Within PBEsol, tetragonal RbAgF$_{3}$ in I4/mcm, tetragonal (remark: doubtful: it includes the strain energy of another functional's geometry) is found to have a ΔH$_{f}$ of -1.8 eV per atom.
Within rSCAN, trigonal B$_{3}$AlN$_{2}$As$_{2}$ in P3m1, trigonal (cell parameters taken from B$_{3}$AlN$_{2}$P$_{2}$) is found to have a calculated band gap of 0.0 eV.
Within LDA, rhombohedral Pb$_{2}$SSe in R$\bar{3}$m, rhombohedral is found to have a V/N of 26 Å^3/atom.
tetragonal CsMn$_{2}$B$_{2}$ in I4/mmm, tetragonal was studied in MACE-MPA-0 (machine-learned potential), where its V/N equals 19 Å^3/atom.
monoclinic Ga$_{2}$Al$_{2}$GeO$_{8}$ in C2/m, monoclinic (pressure: 6 GPa) was studied in PBEsol, where its V/N equals 10 Å^3/atom.
Within PBEsol, cubic Mn$_{3}$Ni$_{5}$ in Im$\bar{3}$m, cubic (remark: doubtful) is found to have a DOS near E$_{F}$ (about ±0.2 eV) of 0.861 states/eV per atom and a spin polarization near E$_{F}$ of -48.46 %.
θ-Ni$_{2}$Si was studied in PBEsol, where its V/N equals 11 Å^3/atom. When Ni2Si (P63/mmc) is measured, the volume is 10.22 Å³/atom (diffraction).
Within PBEsol, tetragonal CaZnO$_{2}$ in P$\bar{4}$m2, tetragonal is found to have a volumetric mass density of 4.421 g/cc, a mean NN distance of 2.061 Å, an a of 3.819 Å, a c of 3.539 Å and a ⟨d⟩ from the Ca site to its 4 NNs of 2.243 Å.
Within LDA, rhombohedral MoS$_{2}$ ((0001)-plane biaxial strain: +1.5%) is found to have a V/N of 17 Å^3/atom. In the lab, unstrained MoS2 (R3m) shows a volume of 17.68 Å³/atom (diffraction).
4H-SiC in P63mc (+3% uniaxial strain along [0001]) was studied in PET-OMAD-S (machine-learned potential), where its strain energy per atom equals 14.36 meV atom⁻¹ and its uniaxial stress (+ tensile, − compressive) equals 14.49 GPa.
fluorite-type CoSi$_{2}$ in Fm$\bar{3}$m, cubic ((001)-plane biaxial strain: +1.5%, cell clamped out of plane) was studied in PET-OMAD-S (machine-learned potential) (remark: without LO-TO splitting), where its maximum zone-center phonon frequency (no LO-TO splitting) equals 323 cm⁻¹.
rhombohedral Co$_{4}$NiSi$_{10}$ in R$\bar{3}$m, rhombohedral ((0001)-plane biaxial strain: +3%, cell clamped out of plane) was studied in SevenNet-0 (machine-learned potential), where its strain energy per atom equals 22.42 meV atom⁻¹ and its mean in-plane normal stress in the tension-positive convention equals 8.856 GPa.
tetragonal Fe$_{2}$Pt$_{3}$Co$_{3}$ in P4mm, tetragonal was studied in PBEsol, where its a equals 3.736 Å, its c equals 7.183 Å, its volumetric mass density equals 14.47 g/cc, its mean NN distance equals 2.514 Å, its minimum first-shell coordination distance d$_{min}$ of Pt equals 2.547 Å and its maximum distance from Pt to its first-shell neighbors equals 2.784 Å.
Within HSE06@PBE, tetragonal Ag$_{2}$TaNbO$_{6}$ in P4/m, tetragonal is found to have a calculated direct band gap of 3.298 eV.
orthorhombic Pb$_{2}$WO$_{5}$ in Pnma, orthorhombic was studied in HSE06@PBE, where its calculated direct band gap equals 3.104 eV. When Pb2WO5 (C2/c) is measured, the band gap is 3.4 eV (powder, UV/Vis reflectance edge).
Cs-I was studied in AM05, where its V/N equals 118 Å^3/atom. When Cs (Im-3m) is measured, the volume is 110.45 Å³/atom (5 K, diffraction).